Computed values

Q: What does HSE12s give for the Mg-Pd-Al-Ga compound Mg6Pd2AlGa (space group Pmm2) (+1% strain along [010], no Poisson relaxation)?
A: The density of states within about 0.2 eV of the Fermi energy is 0.314 states/eV per atom and the uniaxial stress (tension positive) is 0.973 GPa.

Task: estimate the rVV10 result for FeSn2C6P6 (space group P-31m).
Answer: E_form 0.9 eV/atom

Task: estimate the DFT-PBEsol result for NaSr2Fe2N3 (space group C2/c) (-4.5% uniaxial strain along [100]).
Answer: computed energy gap 0.2 eV

Q: What does AM05 give for the magnesium lanthanum nickel antimonide MgLaNi2Sb2 (space group P-3m1) (lattice parameters set to MgLaNi2As2 values)?
A: The computed energy gap is 0.0 eV.

Q: What does DFT-HSE06 give for Zn4SSe2Te (space group Pmm2)?
A: The computed Eg (direct) is 1.754 eV.

Task: estimate the GW (G₀W₀@PBEsol) result for the scandium indium aluminum nitride ScInAl2N4 (space group P3m1) (uniaxial strain ∥ [0001]: -2%).
Answer: computed energy gap 2.9 eV

Task: estimate the DFT-r2SCAN result for Bi3O4I (space group P4/mmm).
Answer: Debye temperature (elastic) 248.2 K

Q: What does SevenNet-l3i5 (machine-learned potential) give for manganese(II) telluride (space group I4/m) (remark: doubtful: the cell is unstable against strain in DFT)?
A: The polycrystalline shear modulus in the Voigt-Reuss-Hill approximation is 11.60 GPa, the E_VRH is 30.31 GPa, the elastic tensor component C11 is 34.54 GPa, the elastic tensor component C12 is 14.48 GPa, the elastic tensor component C13 is 18.43 GPa and the elastic tensor component C33 is 83.72 GPa.
Measurements on MnTe (F-43m) find a Young's modulus of 34 GPa (film, nanoindentation on the).

Task: estimate the DFT-PBEsol result for layered hexagonal MgMoN2 ((0001) in-plane biaxial strain of +3%, no out-of-plane cell relaxation) (remark: without LO-TO splitting).
Answer: highest-frequency Γ mode without LO–TO splitting 735 cm^-1

Q: What does DFT-PBEsol give for Eu2STe (space group P4/mmm)?
A: The atomic volume is 28 Å³/atom.

Q: What does rev-vdW-DF2 give for ThOI2 (space group R3m)?
A: The frequency of the lowest Γ-point optical mode (negative values denote imaginary frequencies) is 69.31 cm^-1.

Q: What does DFT-PBEsol give for YAsTe (space group Pnma) (+3% shear strain between [001] and [100])?
A: The strain energy is 1.549 meV per atom and the shear stress σs is 0.841 GPa.

Q: What does PET-OMAD-S+D3(BJ) (machine-learned potential) give for TeSe3O8 (space group Pm)?
A: The atomic volume is 14 Å³/atom.

Task: estimate the DFT-PBEsol result for the barium bismuth iodide Ba4BiI5 (space group Immm).
Answer: electron band mass 0.39 m0

Task: estimate the MACE-MPA-0 (machine-learned potential) result for As4SeS2 (space group R-3m) (remark: doubtful: it includes the strain energy of another functional's geometry).
Answer: E_form 0.0 eV/atom

Q: What does SCAN give for Ba2TlSbO6 (space group P4/mmm) (P4/mmm order with 67% unlike pairs)?
A: The density of states within about 0.4 eV of the Fermi energy is 0.081 states/eV per atom.

Q: What does MACE-MPA-0 (machine-learned potential) give for the iron arsenide Fe3As (space group P63/mmc) (remark: without LO-TO splitting)?
A: The highest-frequency Γ mode without LO–TO splitting is 196 cm^-1.

Q: What does DFT-r2SCAN give for Sn4ZnSe2Te3 (space group R3m)?
A: The calculated density is 5.953 g/cm3, the average nearest-neighbor distance is 2.868 angstrom, the unit cell dimension a is 4.316 angstrom, the c is 56.08 angstrom and the mean distance between the zinc site and the 6 closest atoms is 3.015 angstrom.

Q: What does DFT-PBEsol give for the Ta-Nb-W compound TaNbW6 (space group Cmmm)?
A: The bulk elastic modulus is 291 GPa.

Task: estimate the DFT-PBEsol result for the Sr-Mn-Al-In compound SrMnAlIn2 (space group P4/mmm) (remark: not the ground state; doubtful).
Answer: bulk elastic modulus 67 GPa

Q: What does PET-OMat-S (machine-learned potential) give for the Pt-Cu compound PtCu (space group Pm-3m)?
A: The total energy with respect to the Pmmn structure is 5.89 meV per atom.

Q: What does SevenNet-l3i5 (machine-learned potential) give for Zr3GeO (space group Cmcm)?
A: The bulk elastic modulus is 153 GPa.

Task: estimate the HSE06+D3 result for ZrPt2Se6 (space group C2/m) (-2.4% biaxial strain in the (001) plane).
Answer: largest Pt–ligand distance in the first coordination shell 2.569 angstrom

Task: estimate the DFT-PBEsol result for Cu2ZnSiS4 (space group Pc) (-1.5% uniaxial strain along [100], other dimensions held).
Answer: harmonic average of the effective mass of holes over crystal directions 0.676 m0, strain energy 2.395 meV per atom and uniaxial stress (tension positive) -2.766 GPa

Task: estimate the WC result for Ta4C3P (space group R-3m) (on the lattice of Zr4C3P).
Answer: computed energy gap 0.0 eV

Task: estimate the DFT-PBEsol result for the Ni-Au-In compound Ni5AuIn2 (space group I4/mmm).
Answer: density of states within about 0.2 eV of the Fermi energy 0.946 states/eV per atom, polycrystalline shear modulus in the Voigt-Reuss-Hill approximation 64.94 GPa, E_VRH 173.2 GPa, elastic tensor component C11 263.6 GPa, elastic tensor component C12 109.7 GPa and elastic tensor component C13 153.3 GPa

Q: What does TM give for Cd2Ge2Sb3P (space group C2) (remark: doubtful: it includes the strain energy of another functional's geometry)?
A: The E_form is 0.1 eV/atom.

Task: estimate the r²SCAN+D3(BJ) result for TiSnS2Se2 (space group Cm) (uniaxial strain ∥ [010]: -0.8%).
Answer: atomic volume 23 Å³/atom

Q: What does DFT-PBEsol give for SnGe5Si2 (space group Pmm2)?
A: The density of states within about 0.2 eV of the Fermi energy is 0.017 states/eV per atom.

Q: What does r²SCAN+D3(BJ) give for C40H24S2 (space group P-1) (at a pressure of 2 GPa)?
A: The electron band mass is 0.58 m0.

Task: estimate the DFT-PBEsol result for RuFeIr4 (space group Pmmm) (remark: doubtful).
Answer: MAE (positive for easy axis) -0.271 meV per atom and MAE density (easy axis if positive) -3.221 MJ/m³

Q: What does PBEsol+U give for the strontium copper chromium sulfide SrCuCrS3 (space group Cmcm) (parallel spin alignment)?
A: The magnetic moment is 0.5 μ_B/atom.